DFT results

orthorhombic Al1 B2 P3 in Cmc2$_1$, No. 36 by PBE => lattice constant a 10.32 Å, lattice constant b 5.953 Å, lattice constant c 5.616 Å, density 2.724 g/cm³, mean distance to the nearest neighbour 2.052 Å, shortest distance between two atoms 1.993 Å
Zn in Fm-3m by PBEsol => volume 14.1 Å³ per atom; vs experiment: Zn (P63/mmc): volume 15.21 Å³/atom (diffraction)
L12 Fe$_3$Ni(111), thickness t = 8.0 Å by PBEsol => work function 5.03 eV
In5P3As2 in R3m by PET-OMat-S (machine-learned potential) (remark: without LO-TO splitting) => highest zone-center phonon 308 cm⁻¹
TiSiC2 in P63mc, (10-10) surface, 13.8 Å film by PBE => surface energy 1.70 J/m²
hexagonal Al1 B6 Mg2 in P6/mmm, No. 191, neutral nitrogen at an interstitial site (N$_\text{i}$), 36-atom simulation cell by RPBE => density of states within about 0.4 eV of the Fermi level 0.143 states/eV per atom
L12 Fe$_3$Pt(111) in Pm-3m, No. 221, thickness t = 4.3 Å by PBE => magnetic moment 2.34 μB per atom
cubic Ni1 Si1 Ta1(110) in F-43m, No. 216, thickness t = 4.0 Å by PBEsol => calculated band gap 0.00 eV
rhombohedral La2 O6 W1(11-20) in R-3, No. 148, thickness t = 6.4 Å by PBE => ionization energy 5.77 eV
hexagonal Al1 Ni1 Zr1(10-10) in P-62m, No. 189, thickness t = 17.9 Å by r2SCAN => density of states within about 0.2 eV of the Fermi level 0.573 states/eV per atom
trigonal As1 Ga3 P1 Sb1 in P3m1, No. 156, neutral vacancy on the gallium sublattice (V$_\text{Ga}$) (next to 3 P and 1 Sb), 24-atom simulation cell by LDA => density of states within about 0.4 eV of the Fermi level 0.148 states/eV per atom
monoclinic Li2 O3 V1(010) in Cc, No. 9, thickness t = 12.7 Å by PBE => surface energy 0.81 J/m²
orthorhombic Ga1 Mg1 O4 Sc1 in Imma, No. 74, neutral vacancy on the magnesium sublattice (V$_\text{Mg}$), 28-atom simulation cell by vdW-DF2 => net spin moment of the cell 2 μB, largest spin moment on one atom 0.497 μB
orthorhombic Ge2 Nb1 Ti1 in Cmmm, No. 65 by PBEsol (remark: doubtful: it includes the strain energy of another functional's geometry) => formation energy -0.41 eV per atom
rhombohedral S1 Se5 Sn3 in R3, No. 146, sheet, 1-layer slab by PBE+D3(BJ) => cleavage energy 0.35 J/m²
OsPt4 in R-3m, (10-11) surface, 4.8 Å film by PBEsol => surface energy 2.21 J/m²
rhombohedral Pt1 Ru2 in R32, No. 155, neutral ruthenium-on-platinum antisite defect (Ru$_\text{Pt}$), Pt-rich limit, 24-atom supercell by MS2 (remark: doubtful: it includes the strain energy of another functional's geometry) => formation energy -0.32 eV
orthorhombic GeS in Pnma by LDA => volume 19.5 Å³ per atom; vs experiment: volume 20.48 Å³/atom (diffraction)
C15 ZrV2 in Fd-3m, neutral H interstitial, 24-atom cell by r2SCAN (remark: doubtful) => density of states within about 0.4 eV of the Fermi level 1.622 states/eV per atom
orthorhombic B4 Co1 Mn1(110) in Pmm2, No. 25, thickness t = 9.4 Å by PBEsol => work function 5.26 eV
monoclinic Hf3 N5 Zr2 in C2/m, No. 12, niobium-on-zirconium substitution (Nb$_\text{Zr}$), 1/6 substitution by PBE => lattice constant a 5.576 Å, lattice constant b 3.220 Å, lattice constant c 13.31 Å, mean distance from the doped site to its 6 nearest neighbours 2.309 Å, change in volume per atom -0.699 %
cubic Ag1 F6 Ge1 K1 in F-43m, No. 216, indium-on-germanium substitution (In$_\text{Ge}$), 1/4 substitution by PBE => calculated widest gap near the Fermi level 2.096 eV, calculated gap between filled and empty levels 0.000 eV
cubic lithium tetrafluoroaluminate(110) in P-43m, No. 215, thickness t = 5.9 Å by vdW-DF-cx => ionization energy 9.76 eV
CaZrBi2 in R-3m by PET-OMAD-S (machine-learned potential) => volume 28.9 Å³ per atom
ZrTe in P-6m2, (11-20) surface, 11.4 Å film by PBE => mean distance to the nearest neighbour 2.901 Å, distance between the film's outermost nuclei 10.17 Å, shortest distance between two atoms 2.864 Å
orthorhombic Cd2 Hg1 S1 Se2(100) in Imm2, No. 44, thickness t = 6.4 Å by PET-OMAD-S (machine-learned potential) => surface energy 0.33 J/m²
CuAu-I ordered InGaAs$_2$, magnesium-on-indium substitution (Mg$_\text{In}$), 1/8 substitution by PET-MAD-S 1.6 (machine-learned potential) => substitution energy -0.14 eV
orthorhombic Br2 Cl1 Cs2 I3 Pb2 in Fmmm, No. 69 by PBE+D3 => formation energy -1.49 eV per atom
tetragonal Pb2 S1 Se1 in P4/mmm, No. 123 by PBEsol => bulk modulus 54 GPa
orthorhombic alumina(010) in Pnnm, No. 58, thickness t = 14.6 Å by PBE+D3(BJ) => electron affinity 4.17 eV; vs experiment: Al2O3 (amorphous): electron affinity 3 eV
tetragonal Pb1 Se5 Sn4(110) in I4/mmm, No. 139, thickness t = 12.0 Å by PBE => ionization energy 4.05 eV
L12 CuPt3 in Pm-3m by MACE-MPA-0 (machine-learned potential) => shear modulus (Hill average) 75.41 GPa, Young's modulus (Hill average) 202.9 GPa, energy of mixing from Cu and Pt in the Fm-3m structure -103.6 meV/atom, Poisson's ratio (Hill average) 0.346, longitudinal speed of sound in a polycrystal 4.176 km/s, transverse speed of sound in a polycrystal 2.029 km/s